First-principles data

## In4Pd5Th2 (space group R3m)
DFT (r2SCAN) results
enthalpy of formation: -0.71 eV/atom

## F12Hg4Rb3 (space group Im-3m)
DFT (r2SCAN) results
enthalpy of formation: -2.00 eV/atom

## Gd3Ge2Ni (space group Pnma)
DFT (r2SCAN) results
enthalpy of formation: -0.84 eV/atom

## AcCl6La (space group P-1)
r2SCAN+rVV10 results
enthalpy of formation: -2.91 eV/atom

## Mn2Ta (space group P63/mmc), spin-restricted
DFT (r2SCAN) results
enthalpy of formation: 0.07 eV/atom
experiment: Mn2Ta (C14 Laves, MgZn2-type, P63/mmc): formation enthalpy -43.51 kJ/mol (high-temperature direct synthesis calorimetry)

## Cs2YF6 (space group Fm-3m)
DFT (r2SCAN) results
enthalpy of formation: -3.15 eV/atom

## Ho3Au4Sb4 (space group P-43m)
DFT (r2SCAN) results
enthalpy of formation: -0.80 eV/atom

## AlO4Os (space group P2/c)
DFT (r2SCAN) results
enthalpy of formation: -1.97 eV/atom

## ordered AsSe3S3 (space group R32)
r2SCAN+rVV10 results
enthalpy of formation: 0.06 eV/atom

## EuBe2Ge2 (space group P4/nmm)
DFT (r2SCAN) results
enthalpy of formation: -0.37 eV/atom

## Fe2O3(OH) (space group C2/m)
r2SCAN+U results
enthalpy of formation: -1.35 eV/atom

## VSeCl (space group I41md)
DFT (r2SCAN) results
enthalpy of formation: -1.24 eV/atom